Calculated properties

| Crystal | Space group | Theory | Remark | Result | measured |
|---|---|---|---|---|---|
| LiTaMoO$_6$ | Pbcn | r²SCAN with independent particles and G0W0's gap, where absorption reaches 1 per μm | by direct transitions alone, 0.12 eV above the indirect gap | photon energy at which the absorption coefficient reaches 1 μm⁻¹ 4.23 eV | - |
| La$_2$PI$_2$ | P$\bar{3}$m1 | DFT-PBEsol | - | minimum eigenvalue of the electron-phonon resistivity tensor ρ$_e$-ph at 300 K 28.08 μΩ cm; ρ$_{max}$/ρ$_{min}$ over crystal directions 43.13; 300 K nanowire resistivity for a square cross section 8 nm on a side 46.3 μΩ cm | - |
| CaMg$_3$Hg$_4$ | Im$\bar{3}$m | DFT-r2SCAN | - | ΔE$_f$ -0.29 eV per atom | - |
| CaAuSb | P6$_3$mc | r²SCAN+rVV10 | - | average volume per atom 24.4 Å³/atom | CaAuSb (P63/mmc): volume 23.85 Å³/atom (diffraction) |